{"formula": "PbAg2AsI", "sg": "P3m1", "xc": "DFT-PBE", "frequency of the lowest Γ-point optical mode (negative values denote imaginary frequencies) [cm^-1]": 23.14}
{"formula": "Mg", "sg": "R-3m", "xc": "PBE+D3", "density of states N(E) averaged over approximately E_F ± 0.2 eV [states/eV per atom]": 0.343, "energy with respect to the hexagonal close-packed structure [meV/atom]": 5.64}
{"formula": "GaZn4CdOs2", "sg": "R-3m", "xc": "PET-OMAD-S (machine-learned potential)", "mean atomic volume [Å^3/atom]": 14.3}
{"formula": "C15 YIr2", "sg": "Fd-3m", "case": "+1% biaxial strain in the (001) plane", "measured": "unstrained YIr2 (Fd-3m): volume = 17.75 Å³/atom (diffraction)", "xc": "DFT-PBEsol", "mean atomic volume [Å^3/atom]": 17.7}
{"formula": "2H-SiC", "sg": "P63mc", "case": "wurtzite input cell", "xc": "DFT-PBEsol", "remark": "doubtful: it includes the strain energy of another functional's geometry", "energy per atom referenced to the Imm2 structure [meV/atom]": -358.6}
{"formula": "AlKF4", "sg": "I-4m2", "xc": "PET-MAD-S 1.6+D3(BJ) (machine-learned potential)", "C44 [GPa]": 12.16}
{"formula": "SnZrS4", "case": "free-standing 2D crystal", "xc": "DFT (LDA)", "average nearest-neighbor distance [Å]": 2.530, "thickness between the outermost atoms [Å]": 2.916, "lattice parameter along the a axis [Å]": 3.601, "cell parameter along the b axis [Å]": 6.334, "mean S-site bond distance (CN = 3) [Å]": 2.552}
{"formula": "Al2AgCo", "sg": "P4/mmm", "case": "FM spin arrangement", "xc": "DFT (LDA)", "ΔH_f [eV/atom]": -0.39}